{"formula": "AlB₃N₃P", "sg": "R3m, #160", "xc": "MACE-MPA-0 (machine-learned potential)", "lowest optical phonon frequency at Γ (imaginary shown as negative) [1/cm]": 145.2}
{"formula": "vulcanite CuTe", "sg": "Pmmn, #59", "case": "(001) in-plane biaxial strain of +1.5%", "xc": "rVV10", "lowest optical phonon frequency at Γ (imaginary shown as negative) [1/cm]": 66.80}
{"formula": "AlN₅Sc₂Y₂", "sg": "R3m, #160", "case": "uniaxial strain ε = +2% along [11̄00]", "xc": "HSE06", "lowest optical phonon frequency at Γ (imaginary shown as negative) [1/cm]": 102.2}
{"formula": "In2Al2PBi3", "sg": "P3m1", "case": "on the lattice of In2Al2PSb3", "xc": "r2SCAN", "lowest optical phonon frequency at Γ (imaginary shown as negative) [1/cm]": 15.61}
{"formula": "LaOPZn", "sg": "R3̄m, #166", "case": "uniaxial strain ε = -3% along [112̄0]", "xc": "r2SCAN", "lowest optical phonon frequency at Γ (imaginary shown as negative) [1/cm]": 73.32}
{"formula": "CHfN₂Zr₂", "sg": "Imm2, #44", "xc": "PBEsol", "lowest optical phonon frequency at Γ (imaginary shown as negative) [1/cm]": 156.8, "electron-phonon coupling strength λ": 0.512, "mean free path l_e of conduction electrons at 300 K [nm]": 7.987}
{"formula": "Ge5Si2C", "sg": "P3m1", "xc": "PBEsol", "lowest optical phonon frequency at Γ (imaginary shown as negative) [1/cm]": 57.54}
{"formula": "AgAu₃Zr₂", "sg": "P4mm, #99", "xc": "PBEsol", "lowest optical phonon frequency at Γ (imaginary shown as negative) [1/cm]": 55.44}
{"formula": "MgZnTe2", "sg": "P-4m2", "xc": "r2SCAN+D4", "lowest optical phonon frequency at Γ (imaginary shown as negative) [1/cm]": 44.24, "orientationally averaged electronic relative permittivity ε_r,∞": 6.235, "polarization-averaged long-wavelength refractive index": 2.497, "birefringence n_∥ − n_⊥ relative to the optic axis": -0.048}
{"formula": "CaO₆SnTe", "sg": "P312, #149", "xc": "r2SCAN", "lowest optical phonon frequency at Γ (imaginary shown as negative) [1/cm]": 128.9, "c-axis κ_lat at 300 K [W m-1 K-1]": 4.994, "isotopically pure lattice thermal conductivity κ_pure at 300 K, averaged over x, y and z [W m-1 K-1]": 10.10}
{"formula": "Ag₂CdS₄Sn", "sg": "Pm, #6", "xc": "PBEsol", "lowest optical phonon frequency at Γ (imaginary shown as negative) [1/cm]": 27.03}
{"formula": "S₂Se₂Sn₅Te", "sg": "R3m, #160", "case": "at the lattice parameters of Pb₅S₂Se₂Te", "xc": "PET-OMat-S (machine-learned potential)", "lowest optical phonon frequency at Γ (imaginary shown as negative) [1/cm]": 15.28}
{"formula": "MnO₃Sr₂", "sg": "Immm, #71", "case": "uniaxial strain ε = +0.5% along [010]", "xc": "r2SCAN", "lowest optical phonon frequency at Γ (imaginary shown as negative) [1/cm]": 124.6}
{"formula": "LaYCuGe", "sg": "Amm2", "xc": "HSE06", "lowest optical phonon frequency at Γ (imaginary shown as negative) [1/cm]": 99.44}
{"formula": "Cu₄MgP₂", "sg": "P4₂/mnm, #136", "case": "(001) in-plane biaxial strain of -1.6%", "xc": "r2SCAN", "lowest optical phonon frequency at Γ (imaginary shown as negative) [1/cm]": 78.31}
{"formula": "CrNi4", "sg": "I4/m", "case": "on the lattice of WNi4", "xc": "r2SCAN", "lowest optical phonon frequency at Γ (imaginary shown as negative) [1/cm]": 178.0}
{"formula": "Mo₄TaW₃", "sg": "Pmmm, #47", "case": "at the lattice parameters of TaNb₃Mo₄", "xc": "PBEsol", "lowest optical phonon frequency at Γ (imaginary shown as negative) [1/cm]": 94.20}
{"formula": "Al₄AsPSb₂", "sg": "P4̄m2, #115", "xc": "PBEsol", "lowest optical phonon frequency at Γ (imaginary shown as negative) [1/cm]": 58.43}
{"formula": "As₂CsMg₄P", "sg": "P4/mmm, #123", "case": "at 3 GPa", "xc": "HSE06", "lowest optical phonon frequency at Γ (imaginary shown as negative) [1/cm]": 58.15}
{"formula": "AgAsCl₆Li", "sg": "C2, #5", "xc": "SevenNet-l3i5 (machine-learned potential)", "lowest optical phonon frequency at Γ (imaginary shown as negative) [1/cm]": 38.95}
{"formula": "InGa3N4", "sg": "Pmm2", "xc": "PBEsol", "lowest optical phonon frequency at Γ (imaginary shown as negative) [1/cm]": 110.0, "mean κ_lat (T = 300 K) [W m-1 K-1]": 82.78, "isotopically pure lattice thermal conductivity κ_pure at 300 K, averaged over x, y and z [W m-1 K-1]": 93.54, "experiment": "In0.25Ga0.75N (alloy, P63mc): thermal conductivity 2.8 W/(m K) (film, 608 nm, 295 K, time-domain thermoreflectance)"}
{"formula": "CdIn₂O₆Zn₂", "sg": "R3m, #160", "case": "(112̄0) in-plane biaxial strain of -1.5%", "xc": "r2SCAN", "lowest optical phonon frequency at Γ (imaginary shown as negative) [1/cm]": 39.47}
{"formula": "C₃Ge₂Si₅", "sg": "I4̄m2, #119", "case": "(001) in-plane biaxial strain of -0.8%", "xc": "r2SCAN", "lowest optical phonon frequency at Γ (imaginary shown as negative) [1/cm]": 86.44}
{"formula": "Nb8Sn", "sg": "Fmmm", "xc": "PBEsol", "lowest optical phonon frequency at Γ (imaginary shown as negative) [1/cm]": 81.40}
{"formula": "BaCaMg", "sg": "I4mm, #107", "case": "(110) in-plane biaxial strain of +2%", "xc": "HSE06", "lowest optical phonon frequency at Γ (imaginary shown as negative) [1/cm]": 79.77}
{"formula": "NiSi₄Ta", "sg": "R3̄m, #166", "xc": "PET-OMat-S (machine-learned potential)", "lowest optical phonon frequency at Γ (imaginary shown as negative) [1/cm]": 117.0}
{"formula": "Cr₄Ru", "sg": "I4/m, #87", "case": "(001) in-plane biaxial strain of -2%", "xc": "HSE06", "lowest optical phonon frequency at Γ (imaginary shown as negative) [1/cm]": 178.5}
{"formula": "Pb₄SSe₂Te", "sg": "R3m, #160", "xc": "GFN1-xTB (tight binding)", "lowest optical phonon frequency at Γ (imaginary shown as negative) [1/cm]": 35.30}
{"formula": "Mg₃SeTe₃Zn", "sg": "Cm, #8", "xc": "MACE-MPA-0 (machine-learned potential)", "lowest optical phonon frequency at Γ (imaginary shown as negative) [1/cm]": 40.98}
{"formula": "Cu₂Eu₂GeSi", "sg": "P6̄m2, #187", "case": "at the lattice parameters of Ca₂Cu₂SiGe", "xc": "r2SCAN", "remark": "doubtful: it relaxed to a cell whose proportions differ from the given one's by over 8%", "lowest optical phonon frequency at Γ (imaginary shown as negative) [1/cm]": 76.79}
{"formula": "NZr", "sg": "P6̄2m, #189", "xc": "SevenNet-0 (machine-learned potential)", "lowest optical phonon frequency at Γ (imaginary shown as negative) [1/cm]": 109.6}
{"formula": "Tl2PdCl3Br", "sg": "Amm2", "case": "+1.6% uniaxial strain along [001]", "xc": "PBEsol", "lowest optical phonon frequency at Γ (imaginary shown as negative) [1/cm]": 32.74, "orientationally averaged electronic relative permittivity ε_r,∞": 4.266, "polarization-averaged long-wavelength refractive index": 2.066}